{"formula": "TiNbCo4Al2", "sg": "Pmm2", "xc": "GGA-PBEsol", "electrical resistivity at 300 K [micro-ohm cm]": 76}
{"formula": "Ga2AlP2As", "sg": "Cm", "xc": "PET-OMAD-S (machine-learned potential)", "volume per atom [Å³ per atom]": 21}
{"formula": "NaAgS", "sg": "Cmme", "xc": "PBEsol+D3(BJ)", "remark": "doubtful: it relaxed to a cell whose proportions differ from the given one's by over 8%", "hole effective mass m_h* harmonically averaged over directions [m_0]": 0.669}
{"formula": "SrCa5O6", "sg": "C2/m", "case": "(001) plane strained biaxially by -1%", "xc": "N12", "volume per atom [Å³ per atom]": 14}
{"formula": "Mo2RhCo", "sg": "Pmmm", "case": "uniaxial [001] strain of +3.6%", "xc": "GGA-PBEsol", "volume per atom [Å³ per atom]": 14}
{"formula": "white tin (Sn)", "case": "uniaxial [110] strain of -3%", "xc": "GGA-PBEsol", "volume per atom [Å³ per atom]": 27, "experimental value": "unstrained Sn (I41/amd): volume = 27.06 Å³/atom (298 K, diffraction)"}
{"formula": "BaNiCu2", "sg": "R-3m", "xc": "SevenNet-0 (machine-learned potential)", "elastic constant C44 [GPa]": 7.93, "Hill-averaged Poisson ratio": 0.351}
{"formula": "SrLaKSSe2", "sg": "Cmcm", "xc": "GGA-PBEsol", "enthalpy of formation [eV per atom]": -1.7}
{"formula": "Sn2HfTe6", "sg": "C2/m", "xc": "HSE03+SOC", "electronic DOS in a window of about ±0.2 eV centered on the Fermi energy [states/eV per atom]": 0.510}
{"formula": "CoNi2Si3P6", "sg": "C2", "xc": "MACE-MPA-0 (machine-learned potential)", "volume per atom [Å³ per atom]": 17}
{"formula": "Cd2Hg2Zn3Te7", "sg": "R3m", "xc": "r2SCAN meta-GGA", "calculated smallest direct gap [eV]": 0.574}
{"formula": "Mg2Hg2Se3Te", "sg": "P3m1", "xc": "TASK", "electron effective mass [m_0]": 0.13}
{"formula": "YCu2Ga2", "sg": "I4/mmm", "xc": "MACE-MPA-0 (machine-learned potential)", "remark": "without LO-TO splitting", "highest-frequency Γ mode without LO–TO splitting [cm^-1]": 223}
{"formula": "Rb2KTeH", "sg": "P4/mmm", "xc": "WC", "volume per atom [Å³ per atom]": 33}
{"formula": "Na5H3F2", "sg": "C2/m", "xc": "r2SCAN+SOC", "remark": "doubtful: it includes the strain energy of another functional's geometry", "enthalpy of formation [eV per atom]": -1.3}
{"formula": "Mg4Mn4Sn2SiGe", "sg": "Imm2", "xc": "r2SCAN meta-GGA", "enthalpy of formation [eV per atom]": -0.2}